DFT results

According to HSE06, monoclinic LaTaO4 (space group P21/c) has a calculated band gap of 5.37 eV.
According to r2SCAN, ZrMnGe (space group P-62m) has a mean energy of a set of vacancies of 2.21 eV.
At the rev-vdW-DF2 level, FrRbS (space group P-62m) shows a density of 5.01 g/cm³ and an energy above competing phases of 13 meV/atom.
According to r2SCAN, La3NiGeS7 (space group P1) has a bulk modulus of 64 GPa.
According to PBEsol, rhombohedral BiAlO3 (space group R3c) has a magnetic moment of 0.00 μB per atom.
According to r2SCAN, the (111) surface of ZrGa (space group Cmcm) has a work function of 4.29 eV.
According to r2SCAN, Ti4Al2Po (space group P4/nmm) has a magnetic moment of 0.00 μB per atom.
At the r2SCAN+rVV10 level, the (01-12) surface of TlIn3(BO3)4 (space group R-3c) shows a semilocal ionisation energy of 7.53 eV and a semilocal electron affinity of 4.79 eV.
At the r2SCAN level, Mo6Ni3GaN2 (space group P21) shows a formation energy of -0.28 eV per atom.
At the r2SCAN level, Au5Zn(2 0 -1) surface (space group C2/m) shows a surface energy of 0.91 J/m².
At the r2SCAN level, IrTa8Si16N32 (space group Amm2) shows a density of 6.56 g/cm³, an energy above competing phases of 207 meV/atom and a cohesive energy of 6.31 eV/atom.
At the r2SCAN level, the (001) surface of Zn5Ga16Sn3SbAs23 (space group P1) shows an adsorption energy of H by r2SCAN of -0.69 eV, an adsorption energy of O by r2SCAN of -0.50 eV and an adsorption energy of H less that of O by r2SCAN of -0.20 eV.
At the HSE06 level, a neutral O vacancy (VO) in AcGaO3 (space group R-3c) shows a change of the net moment by a vacancy of 0.00 μB.
At the HSE06 level, Na2O2 (space group P-62m) shows a calculated least direct gap of 4.45 eV.
At the r2SCAN level, TiIrP(1 1 1) surface (space group F-43m) (remark: may be polar) shows a surface energy of 1.90 J/m².
According to r2SCAN, Pd4Si (space group Cmmm) has a formation energy of -0.47 eV per atom.
According to r2SCAN+U, Ba2SrFe2TiO8(1 0 1) surface (space group P4/mmm) has an ionization energy of 4.46 eV.
According to HSE06, V2O5 (space group Pmmn) has a volume of 13.8 Å³ per atom. Experimentally, it has a volume of 12.91 Å³/atom (diffraction).
At the r2SCAN level, Na6Th7GeF30 (space group R-3) shows a formation energy of -3.91 eV per atom.
According to r2SCAN, NaCaPO4 (space group Pnma) has a formation energy of -2.87 eV per atom. As measured, NaCaPO4 (phase not stated) has a formation enthalpy of -2004.1 kJ/mol (298 K).
At the r2SCAN level, Na2PbS2 (space group C2/c) shows a calculated least direct gap of 2.48 eV.
According to r2SCAN, NbO-type MoN has a volume of 11.4 Å³ per atom. When MoN (P63mc) is measured, the volume is 10.01 Å³/atom (diffraction).
According to r2SCAN, TiSn4Ge3O12 (space group I-42d) has a magnetic moment of 0.00 μB per atom.
According to r2SCAN+rVV10, Sr3Sn2Se5 (space group P1) has a shear modulus of 22 GPa and a Young's modulus of 54 GPa.